crystal	symmetry	case	functional	formation energy [eV per atom]	expt.
SrLuO2F	P-3m1	-	r²SCAN	-3.70	-
(C6O2Cl4)(Cl2)	C2/c	-	r2SCAN+D4	-0.22	-
MgFeO2	C2/m	-	r2SCAN+U	-2.23	-
Cu3MnTe4	P-43m	-	r²SCAN	-0.19	-
lithium chromate (Li2CrO4)	Ccce	NSP calculation	r2SCAN+rVV10	-2.05	Li2CrO4 (R-3): formation enthalpy -1389 kJ/mol, or -2.056 eV/atom (298.15 K, National Bureau of Standards evaluation of thermochemical measurements)
Ba4Cu3MnO8	P42/mmc	-	r2SCAN+U	-2.09	-
In3AlN4	Pmn21	-	r²SCAN	-0.47	-
BaSrMo2O6	P4/mmm	-	GGA-PBEsol	-2.51	-
KGe3AsS5	P1	-	r2SCAN+rVV10	-0.53	-
PtSnI8	C2	-	r2SCAN+rVV10	-0.24	-
CsRu2O5(OH)	Cc	-	r²SCAN	-1.25	-
Mg3BN3	P63/m	-	r²SCAN	-1.01	-
MnFeSiO4	P21	-	r2SCAN+U	-2.32	-
Sr2HgF6	Immm	-	r²SCAN	-3.36	-
Ce2CrN3	Immm	-	r²SCAN	-1.48	-
nickel dioxide (NiO2)	P63mc	-	r2SCAN+rVV10	-0.93	-
CeHg2	P6/mmm	-	GGA-PBE	-0.39	-
SnP2Se3S3	R3	-	rev-vdW-DF2	-0.21	-
CaFe12	I4/mmm	-	r²SCAN	0.14	-
K3AgS2	Ibam	-	r²SCAN	-1.02	-
V3Re5B4	P1	-	r²SCAN	-0.51	-
BaPt3Al4	P4/mmm	-	r²SCAN	-0.98	-
(SBr3)(SO3Cl)	P-1	-	PBE+D3	-0.55	-
rhombohedral Ca3SiO5	R3m	-	r²SCAN	-3.25	formation enthalpy -2929 kJ/mol (hatrurite, 298 K)
Ca2Fe3O8	P-1	-	r²SCAN	-2.07	-
CsBiTa2O7	Amm2	-	r²SCAN	-2.59	-
Ca3C4N2	P1	-	r²SCAN	-0.51	-
bismuth sulfide iodide (BiSI)	I4/m	-	r²SCAN	-0.45	BiSI (Pnma): formation enthalpy -116.3 kJ/mol (powder, 298 K, decomposition pressure measurements)
Cu2FeO4	Fd-3m	-	r²SCAN	-1.02	-
LiUOsO6	P-31c	-	r2SCAN+U	-2.27	-
Li5Fe6P6	Cmm2	-	r²SCAN	-0.54	-
RbScSnO4	Pmn21	-	r2SCAN+rVV10	-2.56	-